Calculated properties

Al6As2PSb3 [Pmm2, #25] | PET-OMat-S (machine-learned potential) | bulk modulus B: 58 GPa
Th2SeS5 [Pm, #6] | r²SCAN+D3(BJ) | bulk modulus B: 33 GPa
ScIn3O6 [R3] | SevenNet-l3i5 (machine-learned potential) | bulk modulus B: 156 GPa
alpha-Sn | DFT-PBE | bulk modulus B: 36 GPa [measured: bulk modulus 43 GPa (diamond cubic (alpha))]
SnGeTi2O8 [Pmmm, #47] | rigid-ion Morse (force field) | bulk modulus B: 237 GPa
TiNbC [P3m1, #156] | SevenNet-l3i5 (machine-learned potential) (remark: doubtful: the cell is unstable against strain in DFT) | bulk modulus B: 131 GPa
Nb3Mo3Al2 [Pmm2, #25] | DFT-PBEsol | bulk modulus B: 204 GPa
InGa3B2P6 [C2, #5] | MACE-MPA-0 (machine-learned potential) | bulk modulus B: 79 GPa
TaMo3N4 [P-6m2, #187] | DFT-PBEsol | bulk modulus B: 374 GPa
Li2CaAg3 [P-3m1, #164] | DFT-PBE | bulk modulus B: 38 GPa
CaCdZn [Ima2, #46] | PET-MAD-S 1.6 (machine-learned potential) | bulk modulus B: 43 GPa
TiCrSb2 [P-3m1, #164] | DFT-PBEsol | bulk modulus B: 99 GPa
AlIn5As6 [Cm] | DFT-PBEsol | bulk modulus B: 57 GPa
SbAsI6 [R3, #146] | DFT (LDA) | bulk modulus B: 15 GPa
Pb4Te3S [Pm-3m, #221] | MACE-MPA-0 (machine-learned potential) | bulk modulus B: 39 GPa
TaAsO5 [P4/nmm, #129] | SevenNet-0 (machine-learned potential) | bulk modulus B: 119 GPa
cubic spinel CdIn2O4 | DFT-r2SCAN | bulk modulus B: 148 GPa
FeCoPtNi [P2/m] | SevenNet-l3i5 (machine-learned potential) | bulk modulus B: 197 GPa
Ga4AlSb5 [R3m, #160] | SevenNet-l3i5+D3(BJ) (machine-learned potential) | bulk modulus B: 44 GPa
zincblende MgO | rigid-ion Morse (force field) | bulk modulus B: 121 GPa [measured: MgO (periclase, Fm-3m): bulk modulus 162.2 GPa (adiabatic, ultrasonic)]
La2CdSnO6 [P21/c, #14] | DFT-PBEsol | bulk modulus B: 140 GPa
Mg6SiSnGe [Imm2, #44] | PET-OMAD-S (machine-learned potential) | bulk modulus B: 47 GPa
AlInO3 [C2/m, #12] | SevenNet-l3i5 (machine-learned potential) | bulk modulus B: 139 GPa
HfZr5N6 [C2/m, #12] | PET-OMAD-S (machine-learned potential) | bulk modulus B: 245 GPa